Simulation summary

Ba2Ti2N3F3 [Cm], +0.8% biaxial strain in the (010) plane; PBE; cell volume per atom: 15.3 Å^3/atom
Co1 Mn1 Ni6 [No. 123]; PBE; cell volume per atom: 11.2 Å^3/atom
Si1 Sr1 [No. 62]; PBEsol; cell volume per atom: 26.6 Å^3/atom; vs experiment: Si1 Sr1 (Cmcm): volume = 27.64 Å³/atom (diffraction)
Cu2NiSn [F-43m]; r2SCAN; cell volume per atom: 13.4 Å^3/atom; vs experiment: Cu2NiSn (Fm-3m): volume = 13.26 Å³/atom (diffraction)
A-type La2O3, at 9 GPa; PET-OMAD-S (machine-learned potential) (remark: doubtful: it relaxed to a cell whose proportions differ from the given one's by over 8%); cell volume per atom: 14.6 Å^3/atom; vs experiment: La2O3 (Ia-3) at ambient pressure: volume = 18.62 Å³/atom (diffraction)
beta-Si3N4, started as P63/m; PBE; cell volume per atom: 10.6 Å^3/atom; vs experiment: volume = 10.39 Å³/atom (150 K, diffraction)
Ag1 F2 Na1 [No. 123]; PET-MAD-S 1.6 (machine-learned potential); cell volume per atom: 14.0 Å^3/atom
ordered Hf0.75Zr0.25O2 [No. 121], -1% uniaxial strain along [001]; PET-MAD-S 1.6 (machine-learned potential); cell volume per atom: 11.1 Å^3/atom
Cu1 F4 Sb1 [No. 65], at 8 GPa; PBE+rVV10L; cell volume per atom: 13.7 Å^3/atom
δ-NbN; PBEsol; cell volume per atom: 10.5 Å^3/atom; vs experiment: volume = 10.57 Å³/atom (diffraction)
CuPt-ordered In0.5Ga0.5P [No. 160]; GFN1-xTB (tight binding); cell volume per atom: 24.1 Å^3/atom
ordered AlAs0.75Sb0.25 [No. 8]; LDA; cell volume per atom: 23.7 Å^3/atom
NiAuSn2 [P-3m1]; PBE; cell volume per atom: 20.2 Å^3/atom
InAlSb2 [R3m]; PBE; cell volume per atom: 33.2 Å^3/atom
Ba2SnPbO6 [Fm-3m]; PBE; cell volume per atom: 15.5 Å^3/atom
Ga5 In1 P6 [No. 156]; PBEsol; cell volume per atom: 20.9 Å^3/atom